PET-MAD-S 1.6 (machine-learned potential) run on GaAlPSb (Pmm2) finished: volume per atom = 24.5 Å3/atom
PET-MAD-S 1.6 (machine-learned potential) run on Mo2CuNiAl8 (P4/mmm), -1.2% biaxial strain in the (100) plane finished: volume per atom = 17.0 Å3/atom
SCAN run on InLi₂Sb (P4/mmm, No. 123) (remark: doubtful: the k-mesh, or the interpolation on it, may be too coarse) finished: volume per atom = 19.9 Å3/atom
PBEsol run on Sn (Ia3̄, No. 206) finished: volume per atom = 31.4 Å3/atom; vs measured: Sn (I41/amd): volume = 27.05 Å³/atom (diffraction)
PBE run on ordered Ta₀.₅Nb₀.₅N (P6̄m2, No. 187), +2% [0001] uniaxial strain finished: volume per atom = 11.1 Å3/atom
PET-MAD-S 1.6 (machine-learned potential) run on Ge3Si7 (Imm2) finished: volume per atom = 20.9 Å3/atom
PBEsol run on SnSi₄CGe₄ (R3m, No. 160) finished: volume per atom = 20.3 Å3/atom
PBEsol run on ordered CdTe₀.₅S₀.₅ (P4/mmm, No. 123) finished: volume per atom = 23.6 Å3/atom
PBEsol run on LiAu (I41/amd) finished: volume per atom = 15.8 Å3/atom
PBEsol run on B₆P (R3̄m, No. 166) finished: volume per atom = 8.7 Å3/atom
PET-OMAD-S+D3(BJ) (machine-learned potential) run on In2NAs (Pmm2) finished: volume per atom = 20.6 Å3/atom
PW91 run on WC-type VN (P-6m2) finished: volume per atom = 8.6 Å3/atom; vs measured: VN (Fm-3m): volume = 8.79 Å³/atom (diffraction)